DFT results

[HSE06] demicheleite-(Br) (bismuth sulfobromide) [#62]: calculated lowest direct bandgap = 2.72 eV [experiment: BiSBr (Pnma): smallest direct gap = 2.25 eV (nanostructure, optical absorption)]
[B3LYP] monazite-type strontium selenate: calculated lowest direct bandgap = 6.03 eV
[RPBE] zircon gadolinium vanadate: calculated lowest direct bandgap = 2.97 eV
[HSE06 with spin-orbit coupling] Ba2YInSe5 [#36], after r2SCAN+rVV10 structural relaxation: calculated lowest direct bandgap = 1.92 eV [experiment: band gap = 2.31 eV (powder, diffuse reflectance)]
[r²SCANh] B1 potassium iodide, after r2SCAN+rVV10 structural relaxation: calculated lowest direct bandgap = 5.23 eV [experiment: band gap = 6.2 eV (rocksalt)]
[mTASK] rock-salt AgF [Fm-3m], on the r2SCAN structure: calculated lowest direct bandgap = 2.74 eV [experiment: smallest direct gap = 4.63 eV (single crystal, direct transition at zone centre)]
[B3LYP] scheelite-type sodium periodate: calculated lowest direct bandgap = 4.16 eV
[LC-ωPBE] zinc-blende beryllium selenide [#216], r2SCAN-optimized structure: calculated lowest direct bandgap = 10.22 eV [experiment: smallest direct gap = 5.5 eV (zincblende, direct gap at zone centre)]